Simulation summary

LDA run on cubic Cs2GeH6 (space group Fm-3m) (remark: without LO-TO splitting) finished: highest-frequency Γ mode without LO–TO splitting = 1717 1/cm
SevenNet-l3i5 (machine-learned potential) run on orthorhombic Ga2AlNP2 (space group Imm2) (remark: without LO-TO splitting) finished: highest-frequency Γ mode without LO–TO splitting = 461 1/cm
PBEsol run on B2 LuAu (space group Pm-3m) (remark: without LO-TO splitting) finished: highest-frequency Γ mode without LO–TO splitting = 91 1/cm
SevenNet-0 (machine-learned potential) run on ceria (CeO2) (space group Fm-3m), -1% biaxial strain in the (001) plane (remark: without LO-TO splitting) finished: highest-frequency Γ mode without LO–TO splitting = 425 1/cm [measured: unstrained CeO2 (cubic fluorite, Fm-3m): highest zone-centre phonon 464 cm⁻¹ (ceramic, 300 K, Raman scattering)]